DFT results

1. alpha-quartz germanium dioxide in P3₁21, No. 152: SCAN+rVV10 computed largest spacing between adjacent energy levels near the Fermi level 3.994 eV, computed ε(lowest unoccupied) − ε(highest occupied) 3.994 eV; vs lab value: band gap = 6.6 eV (hexagonal, quartz type)
2. InPO4 in I41/amd: BEEF-vdW computed largest spacing between adjacent energy levels near the Fermi level 3.346 eV, computed ε(lowest unoccupied) − ε(highest occupied) 3.346 eV; vs lab value: InPO4 (Cmcm): band gap = 3.8 eV
3. chalcopyrite CuGaTe2 in I-42d, As substituting for Cu, 1 in 8: r²SCAN+D3(BJ)-ATM computed largest spacing between adjacent energy levels near the Fermi level 0.705 eV, computed ε(lowest unoccupied) − ε(highest occupied) 0.705 eV; vs lab value: undoped CuGaTe2 (chalcopyrite, I-42d): band gap = 1.18 eV
4. orthorhombic AlN₃Sc₂ in Pmmn, No. 59: HISS computed largest spacing between adjacent energy levels near the Fermi level 2.031 eV, computed ε(lowest unoccupied) − ε(highest occupied) 2.031 eV
5. rhombohedral ordered Hg₀.₂₅Zn₀.₇₅Te in R3m, No. 160, aluminum replacing zinc (Al_Zn) (site 3 of 3), 8.33% Al: r²SCAN computed largest spacing between adjacent energy levels near the Fermi level 0.691 eV, computed ε(lowest unoccupied) − ε(highest occupied) 0.000 eV
6. monoclinic wolframite scandium niobate, phosphorus replacing oxygen (P_O) (next to 1 Nb and 2 Sc), 1 in 16: B3PW91 (remark: doubtful) computed largest spacing between adjacent energy levels near the Fermi level 1.688 eV; vs lab value: undoped ScNbO4 (monoclinic wolframite-type, P2/c): band gap = 4.8 eV (powder, UV-vis diffuse reflectance)
7. Ca3Al3Si2TaO14 in P321, Ge substituting for Al, 1 in 9: r²SCAN+rVV10 computed largest spacing between adjacent energy levels near the Fermi level 3.587 eV, computed ε(lowest unoccupied) − ε(highest occupied) 0.874 eV
8. monoclinic GeHf₃O₈ in P2/m, No. 10, neutral antisite germanium on the hafnium sublattice (Ge_Hf) (site 2 of 2), 24-atom cell: sX-LDA computed largest spacing between adjacent energy levels near the Fermi level 3.346 eV, computed ε(lowest unoccupied) − ε(highest occupied) 3.346 eV